Task: estimate the rev-vdW-DF2 result for Ag<sub>5</sub>H<sub>3</sub>F<sub>2</sub> (space group C2/m).
Answer: electronic DOS in a window of about ±0.2 eV centered on the Fermi energy 0.101 states/eV per atom

Q: What does HSE06 give for L12 Cu<sub>3</sub>Pd (space group Pm-3m)?
A: The electronic DOS in a window of about ±0.2 eV centered on the Fermi energy is 0.278 states/eV per atom and the average Fermi velocity is 9.323 10⁵ m/s.

Q: What does AM05 give for D03 Mn<sub>3</sub>Si (-1.2% uniaxial strain along [001])?
A: The electronic DOS in a window of about ±0.2 eV centered on the Fermi energy is 1.085 states/eV per atom, the average Fermi velocity is 1.753 10⁵ m/s, the spin polarisation in the vicinity of the Fermi level is 64.52 %, the maximum local spin moment is 2.011 μB, the strain-induced change in total energy is 1.011 meV per atom and the uniaxial stress (+ tensile, − compressive) is -2.360 GPa.
In experiments on unstrained Mn3Si (Fm-3m), the ordered moment is 0.19 μB (single crystal, for Mn, single-crystal neutron diffraction).

Q: What does r2SCAN+SOC give for Zr5Sn (space group Cmmm) (remark: doubtful: the average over energy may be far from the value at the Fermi level itself, and can even change the other way)?
A: The electronic DOS in a window of about ±0.2 eV centered on the Fermi energy is 0.990 states/eV per atom.

Task: estimate the vdW-DF-C09 result for AuPtLaAg (space group R3m).
Answer: electronic DOS in a window of about ±0.2 eV centered on the Fermi energy 0.350 states/eV per atom and average Fermi velocity 6.210 10⁵ m/s

Task: estimate the PBEsol result for PdAuSn4 (space group P4/mmm).
Answer: electronic DOS in a window of about ±0.2 eV centered on the Fermi energy 0.395 states/eV per atom, VRH shear modulus G 8.56 GPa, Young's modulus (Voigt–Reuss–Hill average) 24.85 GPa, c<sub>11</sub> 97.85 GPa, c<sub>12</sub> 86.52 GPa and c<sub>13</sub> 73.94 GPa

Task: estimate the LDA result for RuCu3 (space group Pmmm) (on the lattice of RuIr3).
Answer: electronic DOS in a window of about ±0.2 eV centered on the Fermi energy 0.999 states/eV per atom and average Fermi velocity 2.989 10⁵ m/s

Task: estimate the optPBE-vdW result for rock-salt ZrN (space group Fm-3m) (+6.75% shear strain between [001] and [110]).
Answer: electronic DOS in a window of about ±0.2 eV centered on the Fermi energy 0.331 states/eV per atom, average Fermi velocity 9.777 10⁵ m/s and τ 7.659 GPa

Task: estimate the r2SCAN+SOC result for Zn<sub>2</sub>AgLa (space group R-3m).
Answer: electronic DOS in a window of about ±0.2 eV centered on the Fermi energy 0.870 states/eV per atom and average Fermi velocity 4.083 10⁵ m/s

Task: estimate the r2SCAN+D3(BJ)-ATM result for NbZr<sub>3</sub>N<sub>4</sub> (space group Pmm2).
Answer: electronic DOS in a window of about ±0.2 eV centered on the Fermi energy 0.373 states/eV per atom

Task: estimate the BEEF-vdW result for Y2Pt2Ni (space group Immm) (remark: doubtful: the average over energy may be far from the value at the Fermi level itself, and can even change the other way).
Answer: electronic DOS in a window of about ±0.2 eV centered on the Fermi energy 0.897 states/eV per atom

Q: What does vdW-DF3-opt1 give for body-centered cubic Na (-2.25% biaxial strain in the (111) plane)?
A: The electronic DOS in a window of about ±0.2 eV centered on the Fermi energy is 0.443 states/eV per atom, the average Fermi velocity is 10.89 10⁵ m/s, the directionally averaged bare plasma frequency is 6.187 eV, the in-plane Drude plasma frequency is 6.191 eV, the c-axis unscreened plasma energy is 6.179 eV and the mean ρ<sub>0</sub> × λ over crystal directions is 13.51 10⁻¹⁶ Ω m².
As measured, unstrained Na (Im-3m) has a plasma energy of 5.91 eV (from optical plasma edge, core polarisation neglected). As measured, unstrained Na (bcc, Im-3m) has a plasma energy of 5.71 eV (optical).